CuAu-ordered GaP₀.₅As₀.₅
functional: GFN1-xTB (tight binding)
atomic volume: 23.2 Å^3/atom

SiHfCN (space group No. 8)
functional: DFT (PBEsol)
remark: doubtful
density of states N(E) averaged over approximately EF ± 0.2 eV: 0.119 states/eV per atom

TiHfCSi (space group No. 31)
functional: DFT (PBEsol)
calculated E_gap: 0.00 eV

Mo (space group Im-3m), started as bcc
functional: spline MEAM (force field)
atomic volume: 15.9 Å^3/atom
expt.: volume = 15.57 Å³/atom (diffraction)